Calculated properties

Task: estimate the r2SCAN result for PdWTa₂ (space group P4/nmm).
Answer: incompressibility 231 GPa

Task: estimate the r2SCAN+D4 result for CdP₂O₆N₂H₆ (space group P3).
Answer: incompressibility 42 GPa

Q: What does r2SCAN give for ZrScC (space group F4̄3m)?
A: The incompressibility is 111 GPa.

Experimentally, VSi2 (P6422) has a bulk modulus of 167.2 GPa (single crystal, Hill average of measured single-crystal elastic constants).
Q: What does PBEsol give for C40 VSi₂ (space group P6₄22)?
A: The incompressibility is 188 GPa.

Task: estimate the r2SCAN result for Al₆Sc₄MgO₁₆ (space group C2).
Answer: incompressibility 177 GPa

Task: estimate the r2SCAN result for Sc₇GaAs₈O₃₂ (space group C2/m).
Answer: incompressibility 89 GPa

Task: estimate the r2SCAN result for CaYNiGa2Si (space group I-4m2).
Answer: incompressibility 75 GPa

Q: What does r2SCAN give for Ga₃Fe₄Ag₅Se₁₂ (space group P1)?
A: The incompressibility is 57 GPa.

Q: What does r2SCAN+rVV10 give for RuTb₁₈Pb₈I₁₈ (space group P3̄m1)?
A: The incompressibility is 26 GPa.

Q: What does r2SCAN give for Nb8W5Ir3 (space group Pmmm)?
A: The incompressibility is 258 GPa.

As measured, ZnSiP2 (I-42d) has a bulk modulus of 97.5 GPa (powder).
Q: What does r2SCAN give for ZnSiP2 (space group P-4m2)?
A: The incompressibility is 94 GPa.

Q: What does r2SCAN give for Th₅Si₄ (space group P6/mmm)?
A: The incompressibility is 96 GPa.

Q: What does r2SCAN+U give for perovskite TiHgO₃ (space group R3̄c)?
A: The incompressibility is 204 GPa.

Q: What does r2SCAN give for Ta₄Mg₅O₁₅ (space group P1)?
A: The incompressibility is 170 GPa.

Task: estimate the r2SCAN result for BaBPO5 (space group P3121).
Answer: incompressibility 89 GPa

Task: estimate the r2SCAN+U result for TaTi₃FeO₁₀ (space group P4₂nm).
Answer: incompressibility 226 GPa

Task: estimate the r2SCAN result for NiV3O9 (space group P-1).
Answer: incompressibility 45 GPa

Q: What does r2SCAN+rVV10 give for Ag2HgSnTe4 (space group I-4)?
A: The incompressibility is 44 GPa.

Task: estimate the r2SCAN result for Ta₄CN₃ (space group Fmm2).
Answer: incompressibility 343 GPa

Q: What does r2SCAN give for TiSr₂GeO₆ (space group P4/mmm)?
A: The incompressibility is 191 GPa.

Q: What does r2SCAN give for Hf29RuN40 (space group C2/m)?
A: The incompressibility is 209 GPa.

Q: What does r2SCAN give for Hf₂RbS₄ (space group P2₁/m)?
A: The incompressibility is 40 GPa.

Q: What does r2SCAN+rVV10 give for GaB₄As₅ (space group I4̄)?
A: The incompressibility is 124 GPa.

Q: What does r2SCAN give for TcW₃Si₈ (space group Cmcm)?
A: The incompressibility is 231 GPa.

Task: estimate the r2SCAN+rVV10 result for CdCu₂SiSe₂S₂ (space group Pmn2₁).
Answer: incompressibility 77 GPa

Task: estimate the r2SCAN result for Cd₃Ti (space group P6₃/mmc).
Answer: incompressibility 72 GPa

Task: estimate the r2SCAN result for AlRh₂Si₂ (space group P3̄m1).
Answer: incompressibility 180 GPa

Task: estimate the r2SCAN result for Ga₃P₆N₁₃ (space group R3m).
Answer: incompressibility 158 GPa

Q: What does r2SCAN give for Ga₂AgLiO₄ (space group Pc)?
A: The incompressibility is 93 GPa.

Task: estimate the r2SCAN result for Ti₂Hf₅NaSi₇Te₇ (space group Cc).
Answer: incompressibility 36 GPa

Task: estimate the r2SCAN result for Mo₄KS₈ (space group P1̄).
Answer: incompressibility 37 GPa

Task: estimate the r2SCAN result for beta1-Cu3Al (space group Fm-3m).
Answer: incompressibility 152 GPa